At the LDA level, KI (#225) shows a bulk elastic modulus of 17 GPa. When it is measured, the bulk modulus is 12.4 GPa (rock-salt).
At the LDA level, Ir2GeSi2 (#139) (+2.25% biaxial strain in the (001) plane) shows a volume per atom of 16 Å³ per atom.
According to GFN1-xTB (tight binding), AgCuCl2 (P3m1) (-1.2% biaxial strain in the (0001) plane) has a min. optical phonon freq. at Γ (imag. as negative) of 41.04 cm⁻¹.
At the revPBE+D3(BJ) level, BaMg2Bi2 (P-3m1) (remark: doubtful: the cell isn't fully relaxed) shows a volume per atom of 34 Å³ per atom. Experimentally, it has a volume of 33.63 Å³/atom (diffraction).
At the r2SCAN level, Pb4SSeTe2 (#25) (+1.6% biaxial strain in the (001) plane) (remark: doubtful: the result may have an error that comes from the set-up or the analysis) shows an effective mass of electrons of 0.18 m_e.
At the PBEsol level, Zr2PbCaO6 (#38) (at 4 GPa) (remark: doubtful) shows an effective mass of electrons of 0.75 m_e.
At the PBE level, PdWSi (#107) shows a volume per atom of 14 Å³ per atom.
According to PBE, K2NiF4-type PbBa2O4 has a volume per atom of 19 Å³ per atom. In experiments on PbBa2O4 (I4/mmm), the volume is 17.44 Å³/atom (diffraction).
At the PBE+rVV10L level, CrFeZnIn (P4mm) shows an electronic DOS g(E_F) of 0.474 states/eV per atom, a mean Fermi speed of 2.667 10⁵ m/s, a spin polarisation of the electronic states near the Fermi level of 10.06 % and a maximum spin magnetic moment on a single atom of 3.046 μB.
According to PBE, ZnMgO2 (#156) (+2.4% biaxial strain in the (0001) plane) (remark: without LO-TO splitting) has a highest phonon wavenumber at q = 0 (without LO–TO splitting) of 496 cm⁻¹.
At the PBE level, Cs2CuInBr6 (I4/mmm) shows a directionally averaged hole effective mass (harmonic mean) of 1.037 m_e.
According to PBEsol, cubic perovskite BiBaO3 has a crystallographic density D_x of 7.918 g cm⁻³, an average nearest-neighbor distance of 2.359 Å, a lattice constant a of 4.357 Å and an avg. NN distance at the Bi site (6 neighbors) of 2.178 Å. In the lab, BiBaO3 (orthorhombic) shows a density of 7.88 g/cm³.